Simulation summary

Within rev-vdW-DF2, HgB2CGe (space group #31) is found to have a computed E_g of 0.00 eV. Within MACE-MPA-0+D3(BJ) (machine-learned potential), Al2GaBN4 (space group #187) (under 3 GPa pressure) is found to have a V/N of 10.4 Å3/atom. SnH4 (space group #63) was studied in DFT-LDA, where its mean density of states in a window of roughly ±0.2 eV centred on E_F equals 0.142 states/eV per atom. C16 Zr2Ni (space group I4/mcm) (+0.8% biaxial strain in the (001) plane) was studied in WC, where its computed E_g equals 0.00 eV. Measurements on unstrained Zr2Ni (I4/mcm) find a band gap of 0 eV (a metal, no gap). Within MACE-MPA-0 (machine-learned potential), rock salt CdS (space group #225) (under biaxial strain of +3% in the (001) plane) (remark: without LO-TO splitting) is found to have a highest-frequency Γ mode without LO–TO splitting of 178 1/cm. When CdS (F-43m) is measured, the highest zone-centre phonon is 246 cm⁻¹ (film, 4.1 nm, 100 K, in situ resonant Raman). α-NaAlO2 (space group R-3m) was studied in DFT-LDA, where its ε(0) equals 7.8. Pt4Fe3Mn (space group #139) was studied in PET-OMat-S (machine-learned potential) (remark: not the ground state), where its Hill-averaged shear modulus G_H equals 72.63 GPa, its Young's modulus (Voigt–Reuss–Hill average) equals 191.2 GPa, its elastic stiffness coefficient c11 equals 282.1 GPa, its elastic stiffness coefficient c12 equals 74.29 GPa, its elastic stiffness coefficient c13 equals 151.8 GPa and its elastic stiffness coefficient c33 equals 252.7 GPa. Within DFT (PBEsol), ferruccite (NaBF4) (space group #63) (shear strain of +1.2% between the [010] and [001] directions) is found to have a lowest zone-center optical phonon frequency (negative if imaginary) of 41.69 1/cm, a direction-averaged optical dielectric constant of 1.781 and an orientationally averaged refractive index in the long-wavelength limit of 1.335. Experiment gives unstrained NaBF4 (Cmcm) a refractive index of 1.301 (at 589 nm, middle principal value).